DFT results

[DFT (PBEsol)] Ru3Rh (space group Pm-3m): volume = 13 Å³ per atom
[PBE+U] RbKCo2O4 (space group P-1): volume = 18 Å³ per atom
[DFT (PBE)] Hf5MnBi2 (space group I4/mcm): volume = 22 Å³ per atom
[PET-OMAD-S (machine-learned potential)] Hf5Zr3N8 (space group Cm): volume = 12 Å³ per atom
[MACE-MPA-0 (machine-learned potential)] Ti3Co3Ge2Si (space group P-6), +0.75% (10-10) biaxial strain: volume = 14 Å³ per atom
[DFT-LDA] alpha-Al2O3, -1.2% (0001) biaxial strain: volume = 8 Å³ per atom [experimental value: unstrained Al2O3 (R-3c): volume 8.48 Å³/atom (diffraction)]
[DFT (PBE)] Ba2SnPbO6 (space group P4/mmm): volume = 16 Å³ per atom
[DFT (PBEsol)] Sn2SSe (space group P4/mmm), -0.8% uniaxial strain along [100]: volume = 25 Å³ per atom
[DFT (PBEsol)] ZrTiC2 (space group P4/mmm): volume = 11 Å³ per atom
[PET-OMat-S (machine-learned potential)] La2AlInGeSi (space group Imm2), -1.5% strain applied along the [100] axis: volume = 25 Å³ per atom
[DFT (PBE)] GeSc2Se2Te2 (space group I-4m2): volume = 27 Å³ per atom
[DFT (PBEsol)] TbAs (space group Fm-3m): volume = 24 Å³ per atom [experimental value: volume 24.73 Å³/atom (diffraction)]